crystal; space group; theory; remark; elastic stiffness constant C33 [GPa]; elastic stiffness constant C44 [GPa]; elastic stiffness constant C66 [GPa]; experiment
α-aluminum oxide; -; HSE06+D3; -; 518; 160; 174; C33 = 497 GPa (sapphire (corundum), 298 K), C44 = 147.2 GPa (sapphire, single crystal), C66 = 167 GPa (trigonal, single crystal)
cubic sodium chlorate; -; GGA-PBE; -; 42.8; 11.1; 11.1; C44 = 11.73 GPa (single crystal, 299 K)
beta-palladium hydride; -; AM05; -; 246; 67.0; 67.0; -
lanthanum sulfide (La3S4); #220; HSE06+D3; -; 141; 38.1; 38.1; -
wurtzite zinc(II) oxide; -; r2SCAN+D3; -; 222; 37.1; 39.4; C33 = 211 GPa, C44 = 42.5 GPa (hexagonal, single crystal, 293 K), C66 = 44.29 GPa (wurtzite)
Ca(OH)2; P-3m1; r2SCAN+rVV10; -; 54.9; 15.2; 38.1; C33 = 33.6 GPa (single crystal, Brillouin scattering), C44 = 12 GPa (single crystal, Brillouin scattering), C66 = 35 GPa (single crystal, Brillouin scattering)
garnet-type Co3Al2Si3O12; -; revPBE; -; 228; 69.1; 69.1; -
Al; Fm-3m; vdW-DF3-opt2; -; 111; 30.4; 30.4; C44 = 28.5 GPa (fcc)
rock-salt barium sulphide; #225; DFT-LDA; -; 116; 18.3; 18.3; -
chalcopyrite silver thiogallate; -; vdW-DF3-opt2; -; 75.8; 20.5; 32.1; C33 = 75.8 GPa (chalcopyrite, Brillouin scattering), C44 = 24.1 GPa (tetragonal, single crystal, 298 K), C66 = 30.8 GPa (chalcopyrite, Brillouin scattering)
hcp rhenium; #194; HSE06+D3; -; 817; 173; 223; C33 = 682.7 GPa (single crystal, 300 K), C44 = 162.5 GPa (single crystal, 298 K), C66 = 171.4 GPa (hexagonal, single crystal, 298 K)
lanthanum hexaboride; #221; r2SCAN+D4; -; 502; 100; 100; C44 = 84 GPa (single crystal, 200 K, ultrasonic)
filled skutterudite LaFe4Sb12; -; r2SCAN+D3; -; 205; 55.9; 55.9; -
beta-AgI; P63mc; vdW-DF-cx; -; 43.1; 3.8; 4.1; C33 = 35.4 GPa (wurtzite, 298 K), C44 = 3.73 GPa (β, single crystal, 298 K, constant electric field), C66 = 3.99 GPa (wurtzite, 298 K)
matlockite-type barium chloride fluoride; -; B3LYP; -; 57.5; 18.5; 20.3; C33 = 65.6 GPa (sound velocities), C44 = 20.4 GPa (sound velocities), C66 = 23.8 GPa (sound velocities)
θ-copper dialuminide; -; r²SCAN; -; 219; 27.1; 49.9; -
manganese tetraboride; #14; r2SCAN+rVV10; -; 541; 257; 246; -
layered LCO; #166; revPBE; -; 208; 47.1; 118; -
hexagonal close-packed yttrium; -; HSEsol; -; 85.3; 30.6; 28.5; C33 = 77 GPa, C44 = 24.31 GPa (hcp, single crystal, 300 K, adiabatic), C66 = 24.7 GPa
rhombohedral bismuth(III) selenide; -; rev-vdW-DF2; -; 38.0; 23.2; 29.5; -
L12 LiAl3; -; HSE06+D3; -; 167; 48.9; 48.9; -
AlB2-type CrB2; P6/mmm; MS2; -; 437; 171; 281; C33 = 343.3 GPa (single crystal, 300 K, rectangular parallelepiped resonance), C44 = 143.1 GPa (single crystal, 300 K, rectangular parallelepiped resonance), C66 = 233.2 GPa (single crystal, 300 K, rectangular parallelepiped resonance)
orthorhombic lanthanum gallate; #62; r2SCAN+D4; -; 340; 106; 95.9; -
rhodochrosite (manganese(II) carbonate); #167; r2SCAN+D3; D3 may have made this false; 128; 44.2; 63.5; C33 = 133 GPa (Brillouin scattering), C44 = 44.5 GPa (Brillouin scattering), C66 = 66 GPa (Brillouin scattering)
tetragonal PWO; -; r²SCAN; -; 98.9; 25.8; 40.9; -
tephroite (manganese(II) orthosilicate); -; AM05; -; 235; 39.2; 28.1; -
crocoite (lead chromate); -; MS2; -; 66.6; 25.7; 17.5; -
rock-salt calcium telluride; #225; MS2; -; 90.3; 19.6; 19.6; -
cubic CsPbCl3; Pm-3m; RPBE; -; 39.1; 5.7; 5.7; C44 = 5.04 GPa (by ultrasound)
ZnTe; F-43m; revPBE+D3; -; 69.1; 31.0; 31.0; C44 = 31.2 GPa (cubic)
Bi2Ge3O9; #176; r2SCAN0; -; 75.9; 30.9; 50.6; -
rock-salt rubidium bromide; -; rev-vdW-DF2; -; 37.3; 3.7; 3.7; C44 = 3.8 GPa (295 K)